Simulation summary

At the HSE06@PBE level, LuF3 [P-3c1] ([0001] axis strained uniaxially by +3.6%) shows a theoretical band gap Eg of 10.63 eV.

At the MACE-MPA-0 (machine-learned potential) level, CoAl3 [P4/mmm] shows a bulk modulus B of 92 GPa.

At the DFT (r2SCAN) level, α-CoSO4 (ferromagnetic) shows an atomic volume of 11.0 Å³/atom. In the lab, CoSO4 (Pnma) shows a volume of 11.45 Å³/atom (diffraction).

At the DFT (PBEsol) level, Pb3Sn2O7 [I4/mmm] (at 10 GPa) shows a volume change of -5.987 %.

At the SCAN level, MnFeSb [P-62m] (in the MnFeAs lattice) shows a N(E) within ~0.2 eV of EF of 0.294 states/eV per atom, a spin polarization near the Fermi level of -1.22 % and a max. atomic spin moment ms of 3.171 Bohr magnetons.

According to DFT (PBEsol), WMoIr2Co4 [Amm2] (shear strain of +3.6% between the [001] and [100] directions) has a N(E) within ~0.2 eV of EF of 0.793 states/eV per atom, a spin polarization near the Fermi level of 7.43 %, a max. atomic spin moment ms of 0.530 Bohr magnetons, a ΔE vs. the undeformed cell of 6.524 meV atom⁻¹ and a σ_shear of 4.684 GPa.

At the DFT (LDA) level, ordered Ta0.25Nb0.75Co3 [Pmm2] (-3.6% [010] uniaxial strain, lateral dimensions fixed) shows a theoretical band gap Eg of 0.00 eV.

At the HSE06@PBE level, Pb3Sn3WO12 [R3] shows a theoretical band gap Eg of 3.54 eV.

At the DFT (PBE) level, VTiSi [F-43m] shows a N(E) within ~0.2 eV of EF of 1.065 states/eV per atom, a mean magnitude of the group velocity on the Fermi surface of 3.307 10⁵ m/s, a spin polarization near the Fermi level of -29.61 % and a max. atomic spin moment ms of 1.987 Bohr magnetons.

At the AM05 level, Ti2SiO6 [C2] ([001] axis strained uniaxially by -3%) (remark: doubtful) shows a CBM effective mass of 1.52 m₀.

At the DFT (PBE) level, Hg4As2S [P4/mmm] shows an atomic volume of 25.7 Å³/atom.

According to revPBE, KAg2PS4 [I-42m] has a theoretical lowest direct bandgap of 2.090 eV.

At the DFT (LDA) level, As4AlGaN3P3 [P3m1] shows an atomic volume of 18.1 Å³/atom.

At the WC level, SnC [P63mc] shows a hole conductivity effective mass (directional harmonic mean) of 0.208 m₀.

According to DFT (r2SCAN), NbMoS3Se [P3m1] has a N(E) within ~0.2 eV of EF of 0.445 states/eV per atom.

According to PBE+U, Ca3ScFeO6 [R-3c] has a max. atomic spin moment ms of 4.220 Bohr magnetons.